According to evGW0@r²SCAN, AgCaCoH6 (space group F-43m) has a calculated energy gap of 3.40 eV.

At the SCAN+rVV10 level, NbRh (space group P4/mmm) (+2.4% shear strain between [100] and [001]) shows a calculated energy gap of 0.00 eV. Experiment gives unstrained NbRh (L1_0, P4/mmm) a band gap of 0 eV (a metal, no gap).

According to HSE12s, TaNbPt₃ (space group Cmcm) has a calculated energy gap of 0.00 eV.

According to DFT-HSE06, CaAg2Sn (space group Fm-3m) has a calculated energy gap of 0.00 eV.

At the DFT-HSE06 level, AuGaO2 (space group R-3m) (at 15 GPa) shows a calculated energy gap of 1.21 eV.

At the DFT-HSE06 level, BaZnO₂ (barium zinc oxide) (space group P3₁21) shows a calculated energy gap of 3.97 eV.

According to DFT-r2SCAN, rock salt rubidium iodide (space group Fm3̄m) has a calculated energy gap of 4.44 eV. Measurements on it find a band gap of 6.1 eV (rocksalt).

According to DFT-r2SCAN, ScGaO₃ (space group R32) has a calculated energy gap of 4.62 eV.

At the DFT-r2SCAN level, NbWGe₂Si₂ (space group P4mm) shows a calculated energy gap of 0.00 eV.

According to DFT-PBEsol, SrAg₂Al₃ (space group P6/mmm) (in the unit cell of SrPd₂Al₃) has a calculated energy gap of 0.00 eV.

According to DFT-PBEsol, V₂MoRu (space group P4/mmm) (in the unit cell of Nb₂MoRu) has a calculated energy gap of 0.00 eV.

According to DFT-HSE06, Mg₇S₂Se₃Te₂ (space group R3m) ((0001) in-plane biaxial strain of +2%, no out-of-plane cell relaxation) has a calculated energy gap of 2.25 eV.

According to DFT-HSE06, Cs2Ag2HfSeS3 (space group P1) has a calculated energy gap of 2.90 eV.

At the PBE0 level, LaYCN₂O₂ (space group P3m1) shows a calculated energy gap of 5.87 eV.

At the DFT-HSE06 level, scheelite-type scandium orthovanadate (space group I4₁/a) (+2% (110) biaxial strain) shows a calculated energy gap of 3.78 eV. Experiment gives unstrained ScVO4 (I41/amd) an optical gap of 3.49 eV (77 K, lowest band of the luminescence excitation spectrum).

At the DFT-HSE06 level, ordered Cs₀.₂₅Rb₀.₇₅O (space group C2) shows a calculated energy gap of 3.56 eV.

At the GW (G₀W₀@r²SCAN) level, ordered CdS₀.₂₅Se₀.₇₅ (space group R3m) shows a calculated energy gap of 1.57 eV.

According to DFT-HSE06, TiNbNi₂Zn₂ (space group P3̄m1) ([11̄00] axis strained uniaxially by +2%) has a calculated energy gap of 0.00 eV.

At the HSEsol level, ordered Mg₀.₆Zn₀.₂Cd₀.₂ (space group Imm2) shows a calculated energy gap of 0.00 eV.

According to DFT-HSE06, ordered CaSe₀.₅Te₀.₅ (space group R3̄m) has a calculated energy gap of 2.38 eV.

According to sX-LDA, ordered HgS₀.₂Se₀.₈ (space group R3m) has a calculated energy gap of 0.00 eV.

At the DFT-PBEsol level, Li2LaInO4 (space group I-42m) shows a calculated energy gap of 3.06 eV.

At the DD-r²SCANH level, Cs₃Au₂I (space group Immm) (in the unit cell of Cs₃Au₂Br) shows a calculated energy gap of 4.19 eV.

At the DFT-HSE06 level, ZrSiC₂ (space group P3m1) (-1.2% (0001) biaxial strain) shows a calculated energy gap of 1.25 eV.

At the v2-sregTM level, Rh₄Fe (space group I4/m) (remark: not the ground state) shows a calculated energy gap of 0.00 eV.

At the DD-RSH-CAM level, LiBGeO4 (space group I-4) shows a calculated energy gap of 9.28 eV.

At the DFT-HSE06 level, Pb₃GeSe₄ (space group P4/mmm) shows a calculated energy gap of 0.54 eV.

At the DFT-r2SCAN level, Fe₃GaAl₂ (space group P4/mmm) (-2.4% (001) biaxial strain) (remark: doubtful: it relaxed to a cell whose proportions differ from the given one's by over 8%) shows a calculated energy gap of 0.00 eV.

At the DFT-PBEsol level, LaCuMnGe2 (space group I-4m2) shows a calculated energy gap of 0.00 eV.

According to r²SCAN+rVV10, Cu₂VS₄ (space group P4̄2m) has a calculated energy gap of 0.00 eV.

At the DFT (LDA) level, TiSn₃S₃Se₅ (space group P3m1) ([11̄00] axis strained uniaxially by +0.8%) (remark: doubtful: the cells may differ in a second way, such as a distortion that only some of them made, so their differences needn't come from the stated change) shows a calculated energy gap of 0.22 eV.

According to DFT-HSE06, CaBeZnTe₃ (space group P3m1) has a calculated energy gap of 2.28 eV.